First-principles data

Q: What does GGA-PBEsol give for Mg4SeTe3 [Pmn21]?
A: The maximum phonon frequency at Γ (simulation cell) is 285.5 cm-1.

Q: What does vdW-DF2 give for MnCoZn4 [#123] (uniaxial [100] strain of -1%)?
A: The magnetization M is 0.40 μ_B/atom.

Task: estimate the r2SCAN+D4 result for CuPN2 [I-42d] (-2.4% uniaxial strain along [001]).
Answer: mean high-frequency relative permittivity 6.031, zero-frequency electronic refractive index (directional average) 2.456 and refractive index difference ne − no -0.047

In experiments on GeO2 (P42/mnm), the volume is 9.20 Å³/atom (diffraction).
Task: estimate the DFT-LDA result for GeO2 [#33].
Answer: atomic volume 14.6 Å3/atom

Q: What does r²SCAN give for GeSi2C3 [Cm] (+2% biaxial strain in the (001) plane)?
A: The strain energy Es is 12.62 meV/atom and the mean in-plane normal stress in the tension-positive convention is 8.746 GPa.

Q: What does LAK give for TiCr2Mn [#216]?
A: The atomic volume is 12.6 Å3/atom.

Q: What does HSE give for Mg3Zr2TiPd6 [#71]?
A: The DOS within ~0.4 eV of EF is 0.553 states/eV per atom and the enthalpy of mixing ΔH_mix from the Fm-3m end members MgZrPd2 and MgTiPd2 is 1.933 meV/atom.

Task: estimate the MACE-MPA-0 (machine-learned potential) result for Nb10ReNi [I4/mmm].
Answer: atomic volume 17.3 Å3/atom

Q: What does r²SCAN give for CaIrCu [#74]?
A: The DOS within ~0.2 eV of EF is 0.749 states/eV per atom, the directionally averaged bare plasma frequency is 3.675 eV and the orientation-averaged ρλ product is 13.85 10⁻¹⁶ Ω m².

As measured, unstrained Si (4-layer polytype, P63/mmc) has a band gap of 1.2 eV (optical transmission).
Task: estimate the rMS-RPBEl result for hexagonal diamond Si [P63/mmc] (-1.5% biaxial strain in the (0001) plane).
Answer: computed bandgap 0.72 eV

Task: estimate the HSE result for ordered Ga0.8Al0.2P0.2As0.8 [#160].
Answer: computed bandgap 1.57 eV

Task: estimate the r²SCAN result for orthorhombic BaSi2 (uniaxial [010] strain of -2%).
Answer: largest Ba–ligand distance in the first coordination shell 3.970 Å and avg. transverse strain εT 0.642 %

Q: What does r²SCAN give for AgCaCoH6 [#216] (remark: without LO-TO splitting)?
A: The maximum zone-center phonon frequency (no LO-TO splitting) is 1875 cm-1.

Q: What does GGA-PBEsol give for VAu3 [#129]?
A: The atomic volume is 16.1 Å3/atom.

Task: estimate the r2SCAN+rVV10 result for TiIrRhSn [#119].
Answer: ΔHf -0.75 eV per atom

Task: estimate the GGA-PBEsol result for AgLa [#221] (constrained to the MgLa lattice).
Answer: DOS within ~0.2 eV of EF 1.127 states/eV per atom and average Fermi velocity 4.175 10⁵ m/s

Experiment gives BaAg2SnS4 (I222) a volume of 24.78 Å³/atom (diffraction).
Q: What does SevenNet-0 (machine-learned potential) give for BaAg2SnS4 [I222]?
A: The atomic volume is 26.1 Å3/atom.

Q: What does PBEsol+SOC give for V2AlZn5 [C222] (remark: doubtful: the cell and its end members may not have kept one structure)?
A: The enthalpy of mixing ΔH_mix from the I4/mmm end members VAl3 and VZn3 is 22.91 meV/atom.

Q: What does GGA-PBEsol give for TaAgCu2 [#123]?
A: The electron-phonon resistivity at 300 K is 23.4 micro-ohm cm.

Q: What does MACE-MPA-0 (machine-learned potential) give for HfCoP [#189]?
A: The bulk modulus B is 223 GPa.

Task: estimate the r²SCAN result for Na2MoOF5 [#107].
Answer: atomic volume 15.5 Å3/atom

Q: What does GGA-PBEsol give for ordered Mg0.25Zn0.75S0.5Se0.5 [#166] (constrained to the MgCd3S2Se2 lattice) (remark: without LO-TO splitting)?
A: The maximum zone-center phonon frequency (no LO-TO splitting) is 250 cm-1.

Task: estimate the r²SCAN result for ZrIrCu [Cmcm] (at 10 GPa).
Answer: lattice parameter along the a axis 4.129 Å, b 9.018 Å, lattice parameter c 5.023 Å, mass density 12.32 g/cm^3, average nearest-neighbor distance 2.590 Å and shortest Zr–neighbor distance in the first coordination shell 2.683 Å

Task: estimate the PBEsol+DMFT result for La2NiAg [#123].
Answer: computed bandgap 0.00 eV

Q: What does r2SCAN+D3(BJ) give for AuGaSeS [#5]?
A: The atomic volume is 24.5 Å3/atom.

Experiment gives CuAlS2 (chalcopyrite, I-42d) a band gap of 3.5 eV.
Task: estimate the RS-DDH result for CuAlS2 [#166].
Answer: computed bandgap 2.77 eV

Task: estimate the PET-OMat-S (machine-learned potential) result for Ti4MgC2P [#187] (remark: without LO-TO splitting).
Answer: maximum zone-center phonon frequency (no LO-TO splitting) 594 cm-1

Q: What does GGA-PBEsol give for NaAcSbH [#187]?
A: The mass density is 6.776 g/cm^3, the average nearest-neighbor distance is 2.528 Å and the mean nearest-neighbour distance of Na is 2.279 Å.

Task: estimate the HSE result for CoNi3Pt2 [#156].
Answer: atomic volume 13.3 Å3/atom

Q: What does HSE give for LaLuAg2Cu2Zn6 [#44] (+1.6% biaxial strain parallel to (010))?
A: The computed bandgap is 0.00 eV.

Task: estimate the r2SCAN+rVV10 result for ZrIrRhNi [#47].
Answer: DOS within ~0.2 eV of EF 0.887 states/eV per atom and average Fermi velocity 3.569 10⁵ m/s

Task: estimate the WC result for GeSi6C [#156] (+1.5% biaxial strain parallel to (0001), zero out-of-plane strain).
Answer: computed bandgap 0.00 eV